DFT results

Calculations on the Nb-Pt-Cu compound NbPt2Cu (Pmmn, #59) with DFT (r2SCAN) yield a computed E_g of 0.00 eV.
Experiment gives RuGe (P213) a band gap of 0.15 eV (B20 cubic, ceramic, electrical resistivity). Calculations on B20 RuGe (P213) (start: r²SCAN) with GW (G0W0 from r²SCAN) yield a computed E_g of 0.29 eV.
Experiment gives Si2Te3 (hexagonal, P-31c) a band gap of 1.89 eV. With r²SCAN+D4, we obtain for Si2Te3 (P-31m, #162) a computed E_g of 0.00 eV.
Calculations on BaAl2Si2O8 (P-3) with hybrid DFT (HSE06) yield a computed E_g of 6.75 eV.
Calculations on V2SiO5 (P-1) with hybrid DFT (HSE06) yield a computed E_g of 2.98 eV.
With hybrid DFT (HSE06), we obtain for MgZrO3 (R3c) a computed E_g of 6.45 eV.
Calculations on α-O3SiSr (C2/c, #15) with G0W0 with spin-orbit coupling yield a computed E_g of 7.85 eV.
With hybrid DFT (HSE06), we obtain for HfTi2O6 (hafnium titanium oxide) (C2/m, #12) a computed E_g of 4.70 eV.
Calculations on Ag2CdSnS4 (silver cadmium tin sulfide) (Pm, #6) with HSE06 with spin-orbit coupling yield a computed E_g of 0.42 eV.
With DFT (r2SCAN), we obtain for TlLaP2S6 (P21/c) a computed E_g of 2.89 eV.
Calculations on InO3Si (P-31m, #162) with hybrid DFT (HSE06) yield a computed E_g of 4.35 eV.
With hybrid DFT (HSE06), we obtain for ScCrTeO6 (P-31c) a computed E_g of 4.20 eV.
Calculations on LiNb2O5 (lithium niobium oxide) (Cmcm, #63) with hybrid DFT (HSE06) yield a computed E_g of 0.00 eV.
Experiment gives Se3SiTl2 (phase not stated) a band gap of 2.1 eV. With hybrid DFT (HSE06), we obtain for Se3SiTl2 (P-1, #2) a computed E_g of 2.04 eV.
Calculations on W54B (tungsten boride) (P4/mmm, #123) (without spin polarization) with DFT (r2SCAN) yield a computed E_g of 0.00 eV.
With DFT (r2SCAN), we obtain for Ba3Mn2IrO9 (barium manganese iridium oxide) (R-3m, #166) a computed E_g of 0.11 eV.